DFT results

When VWMoMn (P-43m, cubic) is calculated with GGA-PBEsol, the D(E) averaged from about 0.4 eV below to about 0.4 eV above EF is 0.621 states/eV per atom and the ΔE relative to the F-43m configuration is 2.024 meV/atom.
When In2SSe2 (Immm) is calculated with SCAN, the calculated electronic band gap is 0.2 eV.
We ran DFT-LDA on TaMnRhPt (Pmmm, orthorhombic) (spins up-up-down) and found that its magnetic moment is 0.2 μ_B/atom.
When Co2NiCu3Sn2 (Pm, monoclinic) (+1% uniaxial strain along [001]) is calculated with SevenNet-0 (machine-learned potential), the ΔE vs. the undeformed cell is 0.391 meV/atom and the tension-positive uniaxial stress is 0.907 GPa.
When ordered NaGaGe0.5Sn0.5 (P-6m2, hexagonal) is calculated with HSE06 hybrid DFT, the mean atomic volume is 21 Å³/atom.
We ran r2SCAN meta-GGA on TlInSe (C2/m, monoclinic) and found that its d_min(Tl–first shell) is 3.048 Å and its d_max from Tl to its first coordination shell is 3.452 Å.
We ran optB88-vdW on Ge3S4Te2 (C2/m) and found that its mean atomic volume is 26 Å³/atom.
We ran TPSS on SnGeSTe (Pm) and found that its conduction-band effective mass is 0.29 mₑ.
When Mn2NiMg3 (P4/mmm, tetragonal) is calculated with BLYP, the magnetic moment is 1.1 μ_B/atom.
When PtWTe4 (R-3m) is calculated with DFT-LDA, the D(E) averaged from about 0.2 eV below to about 0.2 eV above EF is 0.407 states/eV per atom.
We ran PET-OMAD-S (machine-learned potential) on AlB2-type MoB2 (+1% uniaxial strain along [1-100]) and found that its mean atomic volume is 9 Å³/atom. Measurements on unstrained MoB2 (P6/mmm) find a volume of 8.27 Å³/atom (diffraction).
We ran r2SCAN meta-GGA on Ni5Ag3 (Cmmm) and found that its density ρ is 9.854 g/cc, its mean NN distance is 2.588 Å, its lattice parameter a is 7.443 Å, its b lattice parameter is 7.591 Å, its lattice constant c is 3.681 Å and its mean Ag-site bond distance (CN = 12) is 2.650 Å.
When CH4N2Te (P21/c) is calculated with HSE06+D3(BJ), the bulk modulus K is 12 GPa.
We ran r²SCAN+D3(BJ) on CuInBr4 (C2/m, monoclinic) (+2.4% biaxial strain in the (100) plane) and found that its d_max from Cu to its first coordination shell is 2.724 Å and its lattice strain perpendicular to the (100) planes is -1.661 %.
We ran GGA-PBEsol on CoAgCuAl5 (P3m1) and found that its D(E) averaged from about 0.2 eV below to about 0.2 eV above EF is 0.315 states/eV per atom.
We ran SOGGA on Nb3Ni4 (I4/mmm, tetragonal) (+1.5% biaxial strain in the (110) plane, other dimensions held) and found that its D(E) averaged from about 0.2 eV below to about 0.2 eV above EF is 0.695 states/eV per atom.